Ta5Cr4 (I4/mmm), -3% biaxial strain in the (110) plane by GGA-PBEsol -> volume per atom 14.4 Å³/atom
monoclinic Hf₃TiS₆Se₂ (C2/m) by r2SCAN+rVV10 -> volume per atom 22.3 Å³/atom
tetragonal Ca₂FeO₃Cl (P4/nmm), (001) biaxial strain, ε = -2% by r²SCAN -> volume per atom 14.2 Å³/atom; vs measured: unstrained Ca2FeO3Cl (P4/nmm): volume 14.44 Å³/atom (diffraction)
orthorhombic tantalum disulfide (TaS₂) (Fmm2), input cell in Fmm2, No. 42 by LDA+SOC -> formation enthalpy -1.23 eV per atom; vs measured: TaS2 (hexagonal): formation enthalpy -354 kJ/mol, or -1.223 eV/atom (298 K)
rhombohedral Sr₈AuN₄ (R3̄m) by SCAN+rVV10 (remark: doubtful: it includes the strain energy of another functional's geometry) -> formation enthalpy -0.77 eV per atom
hexagonal AuPb (P6₃/mmc) by GGA-PBEsol -> calculated band-gap energy 0.00 eV
CuNb (Pm-3m) by PET-OMat-S (machine-learned potential) -> formation enthalpy 0.20 eV per atom
cubic Mn₂CuCd (F4̄3m) by GGA-PBEsol -> volume per atom 14.2 Å³/atom